Calculated properties

tetraboron carbide in Cm by G0W0@r2SCAN -> electrons' onset of fast impact ionisation by G0W0 7.44 eV, calculated band gap by G0W0, as the ionisation rates use it 4.04 eV, holes' onset of fast impact ionisation by G0W0 6.7 eV, lifetime of electrons 15 eV above the conduction bottom by G0W0 1.00 fs; vs measured: B4C (R-3m): band gap 2.09 eV (optical measurements)
indium sesquitelluride in Imm2 by G0W0@r2SCAN -> electrons' onset of fast impact ionisation by G0W0 4.91 eV, calculated band gap by G0W0, as the ionisation rates use it 1.13 eV, holes' onset of fast impact ionisation by G0W0 4.4 eV, lifetime of electrons 15 eV above the conduction bottom by G0W0 0.51 fs; vs measured: In2Te3 (sphalerite, high-temperature, F-43m): band gap 1.0 eV (298 K, approximate)
MoTeSe in Cm by G0W0@r2SCAN -> electrons' onset of fast impact ionisation by G0W0 3.04 eV, calculated band gap by G0W0, as the ionisation rates use it 1.16 eV, holes' onset of fast impact ionisation by G0W0 3.3 eV, lifetime of electrons 15 eV above the conduction bottom by G0W0 0.50 fs
CdSnSbP in Cc by G0W0@r2SCAN -> electrons' onset of fast impact ionisation by G0W0 4.43 eV, calculated band gap by G0W0, as the ionisation rates use it 0.49 eV, holes' onset of fast impact ionisation by G0W0 3.5 eV, lifetime of electrons 15 eV above the conduction bottom by G0W0 0.47 fs
CdSb2O6 in P-31m by G0W0@r2SCAN -> electrons' onset of fast impact ionisation by G0W0 12.13 eV, calculated band gap by G0W0, as the ionisation rates use it 4.05 eV, holes' onset of fast impact ionisation by G0W0 6.7 eV, lifetime of electrons 15 eV above the conduction bottom by G0W0 4.38 fs; vs measured: optical gap 3.48 eV (at an unstated temperature, from a diffuse-reflectance Tauc plot, on a powder)
CaGeTe2 in Pm by G0W0@r2SCAN -> electrons' onset of fast impact ionisation by G0W0 4.92 eV, calculated band gap by G0W0, as the ionisation rates use it 1.41 eV, holes' onset of fast impact ionisation by G0W0 3.7 eV, lifetime of electrons 15 eV above the conduction bottom by G0W0 0.40 fs
KSnO2 in P-1 by G0W0@r2SCAN -> electrons' onset of fast impact ionisation by G0W0 8.09 eV, calculated band gap by G0W0, as the ionisation rates use it 4.40 eV, holes' onset of fast impact ionisation by G0W0 6.0 eV, lifetime of electrons 15 eV above the conduction bottom by G0W0 1.06 fs
digallium tetrabromide in Pnna by G0W0@r2SCAN -> electrons' onset of fast impact ionisation by G0W0 8.19 eV, calculated band gap by G0W0, as the ionisation rates use it 5.79 eV, holes' onset of fast impact ionisation by G0W0 13.4 eV, lifetime of electrons 15 eV above the conduction bottom by G0W0 0.93 fs
Y2MoTe3O12 in Pnma by G0W0@r2SCAN -> electrons' onset of fast impact ionisation by G0W0 8.67 eV, calculated band gap by G0W0, as the ionisation rates use it 4.92 eV, holes' onset of fast impact ionisation by G0W0 8.8 eV, lifetime of electrons 15 eV above the conduction bottom by G0W0 1.26 fs
Bi14MoO24 in P1 by G0W0@r2SCAN -> electrons' onset of fast impact ionisation by G0W0 6.81 eV, calculated band gap by G0W0, as the ionisation rates use it 4.37 eV, holes' onset of fast impact ionisation by G0W0 6.8 eV, lifetime of electrons 15 eV above the conduction bottom by G0W0 0.86 fs
WS2 in R3m by G0W0@r2SCAN -> electrons' onset of fast impact ionisation by G0W0 4.38 eV, calculated band gap by G0W0, as the ionisation rates use it 1.29 eV, holes' onset of fast impact ionisation by G0W0 5.2 eV, lifetime of electrons 15 eV above the conduction bottom by G0W0 0.51 fs; vs measured: optical gap 2.07 eV (3R)
ordered In0.75Al0.25As in P-43m by G0W0@r2SCAN -> electrons' onset of fast impact ionisation by G0W0 5.75 eV, calculated band gap by G0W0, as the ionisation rates use it 1.10 eV, holes' onset of fast impact ionisation by G0W0 4.3 eV, lifetime of electrons 15 eV above the conduction bottom by G0W0 0.50 fs
Bi2TiO5 in Cmc2_1 by G0W0@r2SCAN -> electrons' onset of fast impact ionisation by G0W0 7.63 eV, calculated band gap by G0W0, as the ionisation rates use it 4.27 eV, holes' onset of fast impact ionisation by G0W0 7.3 eV, lifetime of electrons 15 eV above the conduction bottom by G0W0 0.87 fs
zirconium(IV) molybdate in C2/c by G0W0@r2SCAN -> electrons' onset of fast impact ionisation by G0W0 8.5 eV, calculated band gap by G0W0, as the ionisation rates use it 4.77 eV, holes' onset of fast impact ionisation by G0W0 16.9 eV, lifetime of electrons 15 eV above the conduction bottom by G0W0 1.22 fs
Mg2NbN3 in Cmc2_1 by G0W0@r2SCAN -> electrons' onset of fast impact ionisation by G0W0 7.48 eV, holes' onset of fast impact ionisation by G0W0 12.3 eV, lifetime of electrons 15 eV above the conduction bottom by G0W0 0.75 fs, calculated band gap by G0W0, as the ionisation rates use it 4.16 eV
Mg2Ge2As3P in C2 by G0W0@r2SCAN -> electrons' onset of fast impact ionisation by G0W0 4.72 eV, calculated band gap by G0W0, as the ionisation rates use it 1.98 eV, holes' onset of fast impact ionisation by G0W0 3.8 eV, lifetime of electrons 15 eV above the conduction bottom by G0W0 0.46 fs
Ca3Nb4O12F2 in R-3m by G0W0@r2SCAN -> electrons' onset of fast impact ionisation by G0W0 7.83 eV, calculated band gap by G0W0, as the ionisation rates use it 4.52 eV, holes' onset of fast impact ionisation by G0W0 16.5 eV, lifetime of electrons 15 eV above the conduction bottom by G0W0 1.21 fs
ordered ZrSe1.5S1.5 in Pm by G0W0@r2SCAN -> electrons' onset of fast impact ionisation by G0W0 5.46 eV, calculated band gap by G0W0, as the ionisation rates use it 1.55 eV, holes' onset of fast impact ionisation by G0W0 4.4 eV, lifetime of electrons 15 eV above the conduction bottom by G0W0 0.55 fs
ordered GaSb0.25As0.75 in P-43m by G0W0@r2SCAN -> electrons' onset of fast impact ionisation by G0W0 5.5 eV, calculated band gap by G0W0, as the ionisation rates use it 0.89 eV, holes' onset of fast impact ionisation by G0W0 4.5 eV, lifetime of electrons 15 eV above the conduction bottom by G0W0 0.54 fs; vs measured: GaSb0.25As0.75 (alloy, F-43m): band gap 1.08 eV (film, 300 K, photoemission)
WAs14O24 in P1 by G0W0@r2SCAN -> electrons' onset of fast impact ionisation by G0W0 8.97 eV, calculated band gap by G0W0, as the ionisation rates use it 6.37 eV, holes' onset of fast impact ionisation by G0W0 9.3 eV, lifetime of electrons 15 eV above the conduction bottom by G0W0 1.30 fs
indium dichloride in Pnna by G0W0@r2SCAN -> electrons' onset of fast impact ionisation by G0W0 9 eV, calculated band gap by G0W0, as the ionisation rates use it 5.76 eV, holes' onset of fast impact ionisation by G0W0 13.0 eV, lifetime of electrons 15 eV above the conduction bottom by G0W0 1.14 fs
Sn3S2Br2 in C2/m by G0W0@r2SCAN -> electrons' onset of fast impact ionisation by G0W0 5.22 eV, calculated band gap by G0W0, as the ionisation rates use it 1.67 eV, holes' onset of fast impact ionisation by G0W0 4.8 eV, lifetime of electrons 15 eV above the conduction bottom by G0W0 0.51 fs
K2SbAs in P21/c by G0W0@r2SCAN -> electrons' onset of fast impact ionisation by G0W0 3.93 eV, holes' onset of fast impact ionisation by G0W0 2.9 eV, lifetime of electrons 15 eV above the conduction bottom by G0W0 0.42 fs, calculated band gap by G0W0, as the ionisation rates use it 1.56 eV
Zn4BeS5 in I-4 by G0W0@r2SCAN -> electrons' onset of fast impact ionisation by G0W0 8.3 eV, holes' onset of fast impact ionisation by G0W0 12.4 eV, lifetime of electrons 15 eV above the conduction bottom by G0W0 0.66 fs, calculated band gap by G0W0, as the ionisation rates use it 4.15 eV
Cd2Sb2AsCl in C2/c by G0W0@r2SCAN -> electrons' onset of fast impact ionisation by G0W0 4.84 eV, calculated band gap by G0W0, as the ionisation rates use it 1.18 eV, holes' onset of fast impact ionisation by G0W0 4.2 eV, lifetime of electrons 15 eV above the conduction bottom by G0W0 0.53 fs
HfSn2O4 in P4_2/mbc by G0W0@r2SCAN -> electrons' onset of fast impact ionisation by G0W0 7.51 eV, holes' onset of fast impact ionisation by G0W0 6.4 eV, lifetime of electrons 15 eV above the conduction bottom by G0W0 0.79 fs, calculated band gap by G0W0, as the ionisation rates use it 3.27 eV
CaAs2O6 in P-31m by G0W0@r2SCAN -> electrons' onset of fast impact ionisation by G0W0 13.15 eV, calculated band gap by G0W0, as the ionisation rates use it 6.66 eV, holes' onset of fast impact ionisation by G0W0 9.2 eV, lifetime of electrons 15 eV above the conduction bottom by G0W0 4.19 fs
Sn3WO6 in P6_3 by G0W0@r2SCAN -> electrons' onset of fast impact ionisation by G0W0 4.52 eV, holes' onset of fast impact ionisation by G0W0 4.6 eV, lifetime of electrons 15 eV above the conduction bottom by G0W0 0.68 fs, calculated band gap by G0W0, as the ionisation rates use it 2.95 eV
ZnSnAsP in I2_12_12_1 by G0W0@r2SCAN -> electrons' onset of fast impact ionisation by G0W0 5.13 eV, calculated band gap by G0W0, as the ionisation rates use it 1.20 eV, holes' onset of fast impact ionisation by G0W0 4.6 eV, lifetime of electrons 15 eV above the conduction bottom by G0W0 0.51 fs
Mg3Hg2Se5 in I-4m2 by G0W0@r2SCAN -> electrons' onset of fast impact ionisation by G0W0 7.05 eV, calculated band gap by G0W0, as the ionisation rates use it 1.67 eV, holes' onset of fast impact ionisation by G0W0 3.9 eV, lifetime of electrons 15 eV above the conduction bottom by G0W0 0.64 fs
RuMo2Se4 in P1 by G0W0@r2SCAN -> electrons' onset of fast impact ionisation by G0W0 3.03 eV, holes' onset of fast impact ionisation by G0W0 2.9 eV, lifetime of electrons 15 eV above the conduction bottom by G0W0 0.55 fs, calculated band gap by G0W0, as the ionisation rates use it 0.82 eV; vs measured: RuMo2Se4 (Chevrel phase, R-3): band gap 1.3 eV
In2Te2S in Imm2 by G0W0@r2SCAN -> electrons' onset of fast impact ionisation by G0W0 5.54 eV, calculated band gap by G0W0, as the ionisation rates use it 2.05 eV, holes' onset of fast impact ionisation by G0W0 3.9 eV, lifetime of electrons 15 eV above the conduction bottom by G0W0 0.52 fs